First-principles data

Within r2SCAN+D3(BJ), 3R-NbS₂ is found to have a volume of 19 Å³ per atom.

Within PET-OMat-S (machine-learned potential), BeTe in F4̄3m, No. 216 is found to have a volume of 23 Å³ per atom.

InSbTeSSe in Pm was studied in HSE06+D3(BJ), where its volume equals 28 Å³ per atom.

Within GGA-PBEsol, SrPdCd₄ in P6̄m2, No. 187 is found to have a volume of 23 Å³ per atom.

Co5Al in Amm2 was studied in r²SCAN, where its volume equals 11 Å³ per atom.

L12 Pt3Sn in Pm-3m (+0.5% biaxial strain in the (111) plane) was studied in r²SCAN, where its volume equals 16 Å³ per atom. In the lab, unstrained Pt3Sn (Pm-3m) shows a volume of 16.00 Å³/atom (diffraction).

MgZnO₂ in Pmc2₁, No. 26 was studied in PET-MAD-S 1.6 (machine-learned potential), where its volume equals 12 Å³ per atom.

Within r2SCAN+D4+SOC, K2AuBr2Cl2 in Cmmm (-1% biaxial strain in the (001) plane) is found to have a volume of 30 Å³ per atom.

K₂Li₂SeTe in P4mm, No. 99 was studied in PET-OMAD-S (machine-learned potential), where its volume equals 26 Å³ per atom.

Sc₂Pt₄Cu₂B in I4/mmm, No. 139 was studied in SevenNet-0 (machine-learned potential), where its volume equals 15 Å³ per atom.

Within r²SCAN, Be₅Pt in F4̄3m, No. 216 ((001) in-plane biaxial strain of -2.4%) is found to have a volume of 8 Å³ per atom.

Within HSE, LaAlSeS in Pm (-0.8% biaxial strain in the (001) plane) is found to have a volume of 23 Å³ per atom.